Simulation summary

Formula	Symmetry	Case	Theory	net magnetization [μB per atom]	measured
monoclinic H2CoSeO5	C2/c, #15	-3% (001) biaxial strain	PBE+U	0.3	-
tetragonal EuPtGe3	I4mm, #107	-	PBEsol	1.3	saturation moment per atom = 1.3 μB (BaNiSn3-type tetragonal, single crystal, in a saturating field, 1.85 K, magnetisation)